First-principles data

Task: estimate the PET-MAD-S 1.6 (machine-learned potential) result for ordered Mg0.5Zn0.5O (space group P3m1, no. 156).
Answer: volume 11.8 Å3/atom

Q: What does DFT-LDA give for rock-salt MgS (space group Fm-3m)?
A: The Hill shear modulus is 56.86 GPa, the Hill Young's modulus EH is 137.3 GPa, the elastic stiffness coefficient c11 is 161.6 GPa, the elastic stiffness coefficient c12 is 36.73 GPa and the elastic stiffness coefficient c44 is 53.43 GPa.

Q: What does DFT-LDA give for GaS (space group P6_3/mmc, no. 194) (initial structure: wurtzite)?
A: The N(E) within ~0.2 eV of EF is 0.377 states/eV per atom and the Fermi-surface average of vF is 6.621 10⁵ m/s.

Q: What does GGA-PBE give for Ti3V3Al2C4 (space group P-3m1)?
A: The N(E) within ~0.4 eV of EF is 0.389 states/eV per atom.

Task: estimate the HSE06@PBE result for CsO3Cl (space group P2_1/m, no. 11).
Answer: calculated smallest direct gap 7.202 eV

Task: estimate the GGA-PBE result for tetragonal PbTiO3 (space group P4mm) (+2.4% uniaxial strain along [001]).
Answer: average lateral strain -0.422 %

Task: estimate the GGA-PBEsol result for ordered Mg0.5Cd0.5Te (space group I-42d, no. 122) (+2% axial strain in the [001] direction).
Answer: frequency of the lowest Γ-point optical mode (negative values denote imaginary frequencies) 39.66 cm^-1, ⟨ε∞⟩ 6.925 and n∞ (orientational average) 2.631

Q: What does GGA-PBE give for ordered In0.5Ga0.5N (space group R3m, no. 160) ((0001) plane strained biaxially by -2.4%)?
A: The lattice parameter along the a axis is 3.313 Å, the unit-cell edge length c is 16.94 Å, the D_calc is 6.576 g/cm^3, the ⟨dNN⟩ is 1.999 Å, the shortest Ga–neighbor distance in the first coordination shell is 1.935 Å and the maximum distance from Ga to its first-shell neighbors is 2.015 Å.

Task: estimate the PET-MAD-S 1.6 (machine-learned potential) result for Sn4Ge5C (space group R3m, no. 160).
Answer: Hill shear modulus 20.23 GPa, Hill Young's modulus EH 54.10 GPa, elastic stiffness coefficient c11 76.80 GPa, elastic stiffness coefficient c12 49.23 GPa, elastic stiffness coefficient c13 32.91 GPa and elastic stiffness coefficient c33 116.4 GPa

Q: What does HSE06@PBE give for Na2ZnGeO4 (space group C222_1, no. 20)?
A: The calculated smallest direct gap is 4.562 eV.

Task: estimate the AM05 result for dolomite CaMgC2O6 (space group R-3).
Answer: calculated band gap 5.07 eV

Task: estimate the GGA-PBEsol result for ordered Sc0.5Al0.5N (space group P4/mmm, no. 123).
Answer: E_form -1.54 eV atom⁻¹

Task: estimate the HSEsol result for TiTaO4 (space group Cmmm, no. 65) (constrained to the YTaO4 lattice).
Answer: magnetization M 0.17 μB per atom

Q: What does rev-vdW-DF2 give for Re4STe7 (space group Cm)?
A: The D_calc is 9.603 g/cm^3, the ⟨dNN⟩ is 2.620 Å, the lattice parameter along the a axis is 28.58 Å, the lattice parameter b is 3.316 Å, the unit-cell edge length c is 6.235 Å and the β (conventional cell) is 102.2 °.

Q: What does GW (G₀W₀@PBE) give for zinc-blende InP?
A: The calculated smallest direct gap is 0.889 eV.
In the lab, InP (F-43m) shows a band gap of 1.35 eV (cubic (-43m)).

Q: What does GGA-PBEsol give for AgGaSeTe (space group Cm, no. 8)?
A: The N(E) within ~0.2 eV of EF is 0.414 states/eV per atom and the Fermi-surface average of vF is 6.842 10⁵ m/s.

Task: estimate the Stillinger-Weber (force field) result for ordered Hg0.25Cd0.75S0.5Se0.5 (space group Pmm2, no. 25).
Answer: bulk modulus 58 GPa

Q: What does GFN1-xTB (tight binding) give for W2MoS9 (space group Cmmm)?
A: The volume is 27.5 Å3/atom.

Q: What does r2SCAN meta-GGA give for CoCu (space group P-6m2, no. 187) ((11-20) plane strained biaxially by -0.8%)?
A: The magnetization M is 0.87 μB per atom.

Q: What does GGA-PBEsol give for Li2ZrWO6 (space group R3, no. 146) ((0001) plane strained biaxially by -0.5%)?
A: The calculated band gap is 3.20 eV.

Task: estimate the GGA-PBEsol result for ordered AlAs0.875Sb0.125 (space group Pm, no. 6) ((001) plane strained biaxially by +1%) (remark: doubtful).
Answer: static relative permittivity 12.0

Q: What does PBE0+D4 give for ordered In0.5Ga0.5O (space group P6_3/mmc, no. 194)?
A: The calculated band gap is 0.00 eV.

Q: What does GGA-PBEsol give for cubic perovskite CsMgF3 (-3% axial strain in the [111] direction)?
A: The lattice parameter along the a axis is 4.159 Å, the D_calc is 4.949 g/cm^3, the ⟨dNN⟩ is 2.245 Å, the shortest Mg–neighbor distance in the first coordination shell is 2.080 Å, the maximum distance from Mg to its first-shell neighbors is 2.080 Å and the average lateral strain is 0.682 %.

Task: estimate the PBE+D3(BJ) result for In3P2Sb (space group Imm2, no. 44) (remark: without LO-TO splitting).
Answer: highest Γ-point phonon frequency 318 cm^-1
Measurements on In3P2Sb (alloy, F-43m) find a highest zone-centre phonon of 295 cm⁻¹ (film, room-temperature Raman scattering).